pyrochlore Hf2La2O7 by r²SCAN → V/N 14 Å³/atom
cubic cerium nitride (CeN) [No. 225] by vdW-DF2 → V/N 18 Å³/atom [measured: volume = 15.73 Å³/atom (diffraction)]
columbite Nb2CoO6 by HSE → V/N 11 Å³/atom [measured: volume = 11.32 Å³/atom (diffraction)]
Ni2In-type GaPtMn by HSEsol → V/N 15 Å³/atom [measured: volume = 15.08 Å³/atom (diffraction)]
rhombohedral YCsTe3O8 [No. 148] by GGA-PBEsol → V/N 17 Å³/atom [measured: volume = 17.48 Å³/atom (298 K, diffraction)]
L12 Al3Sc [No. 221] by HSE06+D3 → V/N 16 Å³/atom
CsAg5Te3 [P42/mnm] by PBE0 → V/N 29 Å³/atom [measured: volume = 27.51 Å³/atom (diffraction)]
Rh2S3 [Pbcn] by HSE06+D3 → V/N 15 Å³/atom [measured: volume = 15.54 Å³/atom (diffraction)]
cubic ruthenium titanium silicide (Ru2TiSi) [No. 225] by PET-OMATPES (a learned potential that was trained on r2SCAN), at its own relaxed structure and not DFT's → V/N 13 Å³/atom
tetragonal iron germanide (Fe2Ge3) [No. 116] by HSE → V/N 15 Å³/atom
KZn4(BO3)3 [P2/c] by BEEF-vdW → V/N 13 Å³/atom [measured: volume = 12.70 Å³/atom (diffraction)]
tetragonal calcium aluminum oxide (Ca12Al14O33) [No. 82] by r2SCAN+rVV10 → V/N 14 Å³/atom